Mn(N2H4)(SO4) [#56], (111) facet
functional: DFT (r2SCAN)
surface energy: 0.5 J/m²

MnFeF5 [#15]
functional: r²SCAN+U
density: 3.71 g/cm³
energy above competing phases: 30 meV/atom

MnCoNi2Be2 [P4mm]
functional: DFT (r2SCAN)
net magnetic moment: 0.1 μB per atom

3C-carborundum [#216]
functional: r²SCAN+rVV10
bulk modulus: 229 GPa
observed: bulk modulus 237 GPa (3C zinc blende, powder XRD in diamond anvil cell)